Task: estimate the PBEsol result for triclinic Sn₃InGe₁₁C₃ [P1] (dopant pair: middle).
Answer: density of states within about 0.4 eV of the Fermi level 0.149 states/eV per atom

Task: estimate the HISS+SOC result for Lu on the Bi site (Lu_Bi) in skippenite (Bi₂Se₂Te) [R-3m] (12.5% Lu-doped).
Answer: computed widest gap near the Fermi level 0.708 eV and computed gap between filled and empty levels 0.708 eV
Experimentally, undoped Bi2Se2Te (alloy, R-3m) has a band gap of 0.25 eV (ARPES at 10-80 K).

Task: estimate the r2SCAN result for the orthorhombic ordered Ge₀.₅Si₀.₅C(100) surface [Ama2] (5.3 Å slab).
Answer: ionization potential 5.05 eV

Task: estimate the PBEsol result for orthorhombic ordered TiMo₀.₅W₀.₅Ag₃Al₃ [Fmmm].
Answer: mean distance from W to its 12 nearest neighbours 2.801 Å

Task: estimate the MACE-MPA-0+D3(BJ) (machine-learned potential) result for monoclinic YLu₃Zn₄P₄O₄ [Pm].
Answer: energy of formation -1.98 eV per atom

Q: What does SCAN+rVV10 give for the monoclinic Cs₂BaCd₂Te₄(010) surface [C2/m] (9.4 Å slab)?
A: The computed smallest direct gap is 1.383 eV.

Task: estimate the r2SCAN result for orthorhombic TaCrFe₂Ir₁₂ [Pmm2] (remark: not the ground state).
Answer: density 19.44 g/cm³, mean distance to the nearest neighbour 2.678 Å, lattice constant a 3.838 Å, lattice constant b 5.435 Å, lattice constant c 10.85 Å and mean distance from Cr to its 12 nearest neighbours 2.702 Å

Task: estimate the MGGAC result for neutral antisite Zr on the Ti sublattice (Zr_Ti) (site 1 of 2) in rhombohedral Ti₄Zr₂C₅ [R-3m] (supercell of 33 atoms).
Answer: density of states within about 0.4 eV of the Fermi level 0.448 states/eV per atom

Task: estimate the PET-OMat-S (machine-learned potential) result for monoclinic Hf₂Zr₂Nb₃N₇ [C2/m].
Answer: lowest optical phonon at the zone centre (negative if imaginary) -122.0 cm⁻¹

Q: What does HSE06 give for a neutral missing Cu atom (v_Cu) in tetragonal Cu₂ZnAlTe₄ [I-42m] (32-atom supercell, elemental reference states) (remark: doubtful: it includes the strain energy of another functional's geometry)?
A: The defect formation energy is 1.44 eV.

Q: What does PBEsol give for triclinic ordered Zn₁.₅Cd₁.₅BPO₇ [P1]?
A: The energy of mixing from Zn3BPO7 and Cd3BPO7 in the Cm structure is -0.799 meV/atom.

Task: estimate the r2SCAN result for a neutral Au vacancy (next to 6 Ag and 6 Au) in Au3Ag2 [P4/m] (30-atom cell, Au-rich).
Answer: defect formation energy 0.83 eV